Simulation summary

Compound	Symmetry	Case	Method	Remark	Result	expt.
L12 CrPt₃	Pm-3m, no. 221	+1.5% biaxial strain in the (110) plane	hybrid DFT (HSE06)	-	cell volume per atom 15.1 Å^3/atom	unstrained CrPt3 (Pm-3m): volume 14.52 Å³/atom (diffraction)
NiPd₅GeSi₂	Amm2, no. 38	-	DFT-PBEsol	-	ΔH_f -0.65 eV/atom	-
Ta₂NbCo₆Ga₃	Immm, no. 71	-	DFT-PBEsol	-	cell volume per atom 12.7 Å^3/atom	-
Ca₃In₂Sn	Cmmm, no. 65	-	rev-vdW-DF2	-	ΔH_f -0.56 eV/atom	-
Ti₂B	R3m, no. 160	-	SCAN	-	density of states within about 0.2 eV of the Fermi energy 0.679 states/eV per atom	-
ordered Ga₀.₅Al₀.₅As₀.₅Sb₀.₅	P3m1, no. 156	-	DFT (r2SCAN)	-	ΔH_f -0.36 eV/atom	-
B₄P₃Sb	P3m1, no. 156	-	DFT (LDA)	without LO-TO splitting	highest phonon wavenumber at q = 0 (without LO–TO splitting) 797 cm⁻¹	-
TaAgCo₂	P4/mmm, no. 123	-	DFT-PBEsol	-	calculated bandgap 0.00 eV	-
YCu₃P	P4mm, no. 99	-	hybrid DFT (HSE06)	-	calculated bandgap 0.00 eV	-
CaAg	Cmcm, no. 63	-	DFT-PBEsol	-	cell volume per atom 25.9 Å^3/atom	volume 27.05 Å³/atom (diffraction)
Sr₂Au₃Sn	R-3m, no. 166	-	rev-vdW-DF2	-	cell volume per atom 24.1 Å^3/atom	-
ordered CaCuP₀.₅As₀.₅	P-6m2, no. 187	-1.6% uniaxial strain along [1-100]	DFT-PBEsol	-	density of states within about 0.2 eV of the Fermi energy 0.184 states/eV per atom; energy relative to the unstrained structure 2.590 meV atom⁻¹; σ_uniaxial (tensile > 0) -2.735 GPa	-